Bi2 Cd1 S4 (space group R-3m), under uniaxial strain of +1.5% in the [1-100] direction by MACE-MPA-0+D3(BJ) (machine-learned potential) -> volume per atom 24.3 A^3/atom
Cu3 S2 Se1 (space group R3m) by r²SCAN -> formation energy from the elements -0.25 eV atom⁻¹
C1 Se2 (space group P4_2/mnm), at 1 GPa by HSE06+D3 -> calculated smallest direct gap 2.804 eV, enthalpy relative to the R-3c phase 12.58 meV atom⁻¹
Al1 B2 Fe2 (space group Cmmm), spin spiral with a rotation angle of 120° by PBEsol -> mean nearest-neighbour (NN) spacing 1.996 Å
Au5 Fe2 Si1 (space group Pbam) by HSE06 (remark: not the ground state) -> magnetic moment 0.87 μB per atom
Bi2 O9 Si3 (space group P6_3/m) by PBEsol -> average electron effective mass 0.83 m_0
Bi2 Ge1 Te4 (space group I-4m2) by rev-vdW-DF2 -> volume per atom 33.5 A^3/atom; vs experiment: Bi2 Ge1 Te4 (R-3m): volume = 29.61 Å³/atom (diffraction)
Au2 Ce1 Si2 (space group I4/mmm) by HSE06 -> magnetic moment 0.21 μB per atom